First-principles data

HSE06 run on Na(O₂)₂ (space group C2/m) finished: atomic volume = 13.9 A^3/atom
r²SCAN+rVV10 run on WSe3Br6 (space group R-3) finished: atomic volume = 31.1 A^3/atom
r²SCAN+rVV10 run on Ca₂Bi₂TeCl₅ (space group P-3m1) finished: atomic volume = 30.1 A^3/atom
r2SCAN run on CaLaC₄ (space group C2/m) finished: atomic volume = 16.5 A^3/atom
r2SCAN run on SrB₆O₄N₄ (space group C2) finished: atomic volume = 10.6 A^3/atom
r2SCAN run on ScAl(BO₃)₂ (space group P312) finished: atomic volume = 9.1 A^3/atom
PBE run on LiCoNi₃Si₃ (space group R3) finished: atomic volume = 11.0 A^3/atom
r2SCAN run on Pt₂Sn₄Bi₃ (space group R-3m) finished: atomic volume = 26.9 A^3/atom
r²SCAN+rVV10 run on FeZrI₃Cl₃ (space group R3) finished: atomic volume = 31.6 A^3/atom
r²SCAN+rVV10 run on Sr₂CdBi₂ (space group Cmc2₁) finished: atomic volume = 34.9 A^3/atom
r²SCAN+rVV10 run on KBiPt₂O₆ (space group Cm) finished: atomic volume = 17.0 A^3/atom
r2SCAN run on W5Si3-type Cr₅Si₃ finished: atomic volume = 12.1 A^3/atom; vs measured: volume = 12.18 Å³/atom (diffraction)